[PBEsol] B6P (#166), at p = 15 GPa: volume = 8 Å^3/atom
[MS-PBEl] FeCuS (#129): volume = 13 Å^3/atom
[PET-OMAD-S (machine-learned potential)] Hf2Zr4BC3 (#5): volume = 16 Å^3/atom
[r2SCAN] Sc2Fe2Al (Immm) (remark: doubtful): volume = 17 Å^3/atom
[PET-OMat-S (machine-learned potential)] Sn3Si2C3 (#42): volume = 18 Å^3/atom
[rVV10] Pt3TeSe5 (#146): volume = 23 Å^3/atom
[rigid-ion Morse (force field)] BaZnO2 (Cmcm), -1% biaxial strain in the (010) plane: volume = 15 Å^3/atom [expt.: unstrained BaZnO2 (P3121): volume = 17.00 Å³/atom (diffraction)]
[r2SCAN] LiAgS (F-43m): volume = 18 Å^3/atom
[LDA] ZrNbGe2Sb2 (#99), (001) biaxial strain, ε = -3%: volume = 19 Å^3/atom
[PBEsol] ordered CaS0.25Se0.75 (#65), (001) biaxial strain, ε = -1.2%: volume = 24 Å^3/atom
[r²SCAN+SOC] AuZn2Ga (R3m): volume = 17 Å^3/atom
[PBEsol] ordered Al0.5In0.5P0.5Sb0.5 (#8): volume = 27 Å^3/atom
[optPBE-vdW] PdTe2 (#58): volume = 27 Å^3/atom [expt.: PdTe2 (P-3m1): volume = 23.90 Å³/atom (113 K, diffraction)]
[HSE06] Hf2W2CN2 (Imm2): volume = 12 Å^3/atom
[r2SCAN] MgLaPt2Zn2 (#164): volume = 19 Å^3/atom
[HSE06] Zr6In3C2As (Cm): volume = 20 Å^3/atom
[OFR2] Mg2B (#164): volume = 16 Å^3/atom
[LDA] RbKS5 (#8), at p = 3 GPa: volume = 23 Å^3/atom
[PBEsol] ZrTi3Co4Si4 (I4mm): volume = 13 Å^3/atom
[optB88-vdW] YInGa2N4 (#82): volume = 14 Å^3/atom
[PBEsol] Hg3ZnSTe3 (R3m): volume = 30 Å^3/atom
[PET-OMat-S (machine-learned potential)] TiNi2 (#227): volume = 12 Å^3/atom
[HISS] La2PtAg3 (Pmm2): volume = 25 Å^3/atom
[PBEsol] AgPd (#156): volume = 16 Å^3/atom
[PBEsol] BaEu4Mg (#123): volume = 38 Å^3/atom
[r2SCAN] ordered Mg0.8Zn0.2Se (#166): volume = 20 Å^3/atom
[HSE06] TaCr2 (#227), (111) biaxial strain, ε = +1.5%: volume = 14 Å^3/atom [expt.: unstrained TaCr2 (P63/mmc): volume = 14.11 Å³/atom (diffraction)]
[r2SCAN] CaAl2As2 (R-3m): volume = 23 Å^3/atom
[LDA] InAl5P3Sb3 (#156): volume = 25 Å^3/atom
[HISS] HfZrPd4 (Cmmm): volume = 17 Å^3/atom
[TM] SnHf2SiO8 (Immm): volume = 11 Å^3/atom
[PBEsol] fluorite-type SrBr2: volume = 33 Å^3/atom [expt.: SrBr2 (P4/n): volume = 32.08 Å³/atom (diffraction)]